First-principles data

| crystal | space group | system | functional | remark | result | expt. |
|---|---|---|---|---|---|---|
| Bi$_2$K$_2$OTi$_2$ | I4/mmm, no. 139 | - | r²SCAN | - | largest local moment 0.61 μ_B; magnetisation μ$_{0M}$ 0.00 T; modulus of the electron spin polarization P(E$_F$) 0.0 %; energy change from FM to the most stable non-FM ordering -12 meV per magnetic atom | - |
| CaMg$_2$Pt | Cmcm, no. 63 | - | r²SCAN | - | volumetric mass density 5.20 g/cm3; energy above the lowest-energy combination of other phases -9 meV/atom; cohesive energy 3.47 eV per atom; density of states at the Fermi energy 0.55 per eV per atom | - |
| sodium cobalt oxide (Na2CoO3) | Cmme, no. 67 | - | r²SCAN | - | E$_{form}$ -1.40 eV per atom | - |
| LaLu$_2$Pt$_2$ | P3m1, no. 156 | - | r²SCAN | - | E$_{form}$ -1.08 eV per atom | - |
| cesium iron molybdenum oxide (CsFeMo2O8) | P-3m1, no. 164 | - | r²SCAN | - | largest local moment 3.95 μ_B; magnetisation μ$_{0M}$ 0.00 T; energy change from FM to the most stable non-FM ordering -4 meV per magnetic atom | - |
| Ba$_3$Cu$_2$Mn$_4$S$_8$ | C2/m, no. 12 | transition: Néel | r2SCAN fit to orders | - | paramagnetic Curie temperature θ$_p$ by total-energy mapping of magnetic orders -677 K | - |
| Ga$_8$LiMn$_4$ | I4/mmm, no. 139 | - | r²SCAN | - | volumetric mass density 6.53 g/cm3; energy above the lowest-energy combination of other phases 48 meV/atom; cohesive energy 3.04 eV per atom; density of states at the Fermi energy 0.33 per eV per atom | - |
| BiI$_2$Sr$_2$ | R$\bar{3}$m, no. 166 | - | r2SCAN+D3 | - | magnetic moment per atom 0.06 μ_B/atom | - |
| SrCd2 | Imma | - | r²SCAN | - | E$_{form}$ -0.39 eV per atom | - |
| Pb$_2$Rb$_2$S$_3$ | I2$_1$3, no. 199 | - | r2SCAN+rVV10 | - | compression modulus 12 GPa | - |
| C$_2$CaN$_2$Pt | Cmcm, no. 63 | - | PBEsol | - | E$_{form}$ -0.34 eV per atom | - |
| NaMgSb | P4/nmm | - | rev-vdW-DF2 | - | volumetric mass density 3.43 g/cm3; energy above the lowest-energy combination of other phases -110 meV/atom | - |
| Fe$_4$Na$_5$O$_9$ | P$\bar{3}$m1, no. 164 | - | r2SCAN+U | the magnetic order is undecided | magnetisation μ$_{0M}$ 0.05 T; modulus of the electron spin polarization P(E$_F$) 13 % | - |
| dicalcium cuprate | Immm, no. 71 | - | r2SCAN+rVV10 | - | average volume per atom 12.3 A^3/atom | volume = 12.56 Å³/atom (diffraction) |
| sodium metaborate | P2$_1$, no. 4 | - | r2SCAN+rVV10 | - | E$_{form}$ -2.42 eV per atom | NaBO2 (R-3c): formation enthalpy = -977 kJ/mol (298 K) |
| K3AuSe2 | R-3c | - | r2SCAN+rVV10 | - | compression modulus 21 GPa | - |